First-principles data

SrGdFe$_{2}$O$_{5}$ (Pmc2$_{1}$) was studied in PBE+U, where its volume per atom equals 13.4 Å³/atom. Measurements on WO3 (P4/nmm) find a volume of 13.83 Å³/atom (diffraction). Within PBEsol, WO3 (P4/nmm) is found to have a volume per atom of 13.9 Å³/atom. NiPt (P3m1) (ε$_{biax}$ = -1.6% in the (11-20) plane) was studied in MEAM (force field), where its volume per atom equals 13.0 Å³/atom. HfSnGe$_{2}$O$_{8}$ (Cmmm) was studied in PBEsol, where its volume per atom equals 10.9 Å³/atom.